DFT results

Crystal  Symmetry  Case  Theory  Remark  Highest zone-center phonon [cm⁻¹]  lab value
wurtzite zinc oxide  -  -  PET-OMat-S (machine-learned potential)  without LO-TO splitting  512  highest zone-centre phonon = 551.7 cm⁻¹ (single crystal, 10 K, inelastic neutron scattering)
ordered Hf0.5Zr0.5Se2  P-3m1, #164  (0001) plane strained biaxially by +2.25%  PET-OMat-S+D3(BJ) (machine-learned potential)  without LO-TO splitting  250  -
chalcopyrite magnesium silicon arsenide  I-42d, #122  -  DFT (PBE)  without LO-TO splitting  377  -
Ni2CuSn  F-43m, #216  -  DFT (PBEsol)  without LO-TO splitting  228  -
TiS2 (titanium disulfide)  P-3m1, #164  (0001) in-plane biaxial strain of +3%, no out-of-plane cell relaxation  GFN1-xTB (tight binding)  doubtful: it relaxed to a cell whose proportions differ from the given one's by over 8%; without LO-TO splitting  297  -
HfSiO4 (hafnium silicate)  F-43m, #216  -  DFT (PBEsol)  without LO-TO splitting  1071  HfSiO4 (I41/amd): highest zone-centre phonon = 1022 cm⁻¹ (powder, Raman spectroscopy)
Hf3NbS8  P-4m2, #115  -  SevenNet-l3i5 (machine-learned potential)  without LO-TO splitting  376  -
hexagonal diamond tin  P63/mmc, #194  -  DFT (PBE)  without LO-TO splitting  180  Sn (β-Sn, I41/amd): highest zone-centre phonon = 126.6 cm⁻¹ (Γ5 mode, zero-pressure value of fit to pressure data, Raman spectroscopy)
SnGeSe2  R3m  -  DFT (PBE)  without LO-TO splitting  173  -
KCo2In9  P6/mmm, #191  at a pressure of 2 GPa  PET-MAD-S 1.6 (machine-learned potential)  without LO-TO splitting  279  -
rock-salt cesium fluoride  Fm-3m, #225  -  PET-MAD-S 1.6 (machine-learned potential)  without LO-TO splitting  128  CsF (Fm-3m): highest zone-centre phonon = 127 cm⁻¹ (film, far-infrared transmission)
Sc3Al2InN6  P31m, #157  in the unit cell of Ga3Al2InN6  DFT (PBEsol)  without LO-TO splitting  764  -
chalcopyrite silver indium selenide  -  -  DFT-LDA  without LO-TO splitting  211  highest zone-centre phonon = 219 cm⁻¹ (single crystal, polarised far-infrared reflectivity at room temperature)
ordered Sn0.4375Si0.5625  R3m, #160  -  SevenNet-l3i5 (machine-learned potential)  without LO-TO splitting  409  -
TaAsO  C2/m, #12  -  SevenNet-l3i5 (machine-learned potential)  without LO-TO splitting  625  -
B1 vanadium carbide  -  -  GFN1-xTB (tight binding)  without LO-TO splitting  434  -
ordered InP0.5As0.5  P-4m2, #115  -  SevenNet-l3i5+D3(BJ) (machine-learned potential)  without LO-TO splitting  320  -
SrHg2PAs  P4mm, #99  -  PET-OMAD-S (machine-learned potential)  without LO-TO splitting  267  -
KTl2Bi  Fm-3m  -  DFT (PBEsol)  without LO-TO splitting  122  -
ZrNbN2  P-6m2, #187  (0001) plane strained biaxially by +1%  DFT (PBEsol)  without LO-TO splitting  644  -
L12 TiCo3  Pm-3m  -  WC  doubtful; without LO-TO splitting  287  -
In2NP  Pmc21  -  SevenNet-l3i5+D3(BJ) (machine-learned potential)  without LO-TO splitting  470  -
2H-tungsten diselenide  -  +0.8% strain applied along the [1-100] axis  GFN1-xTB (tight binding)  without LO-TO splitting  309  unstrained WSe2 (P63/mmc): highest zone-centre phonon = 310 cm⁻¹ (resonant Raman scattering)
Hf2GeSiO8  I-4  -  MACE-MPA-0 (machine-learned potential)  without LO-TO splitting  805  -
ordered In0.5Ga0.5Se  P63mc, #186  -  PET-OMat-S+D3(BJ) (machine-learned potential)  without LO-TO splitting  261  -
SrIn  Pm-3m  -  DFT (PBEsol)  without LO-TO splitting  113  -
ordered AlSe0.25S0.75  P3m1, #156  in the unit cell of Ga4SeS3  PBE+D3(BJ)  without LO-TO splitting  486  -
B2 cobalt monosilicide  -  (111) in-plane biaxial strain of +3.6%, no out-of-plane cell relaxation  DFT (PBE)  without LO-TO splitting  265  unstrained CoSi (P213): highest zone-centre phonon = 420 cm⁻¹ (single crystal, infrared reflectivity)
trigonal tellurium  -  -  PET-OMat-S (machine-learned potential)  without LO-TO splitting  134  highest zone-centre phonon = 142 cm⁻¹ (Raman)
MgGeN2 (magnesium germanium nitride)  R-3m, #166  -  vdW-DF-C09  without LO-TO splitting  660  -
InS  -  sheet  DFT (PBE)  without LO-TO splitting  280  -
Ti2CO2  I-4m2, #119  +3% strain applied along the [100] axis  PET-MAD-S 1.6 (machine-learned potential)  without LO-TO splitting  738  -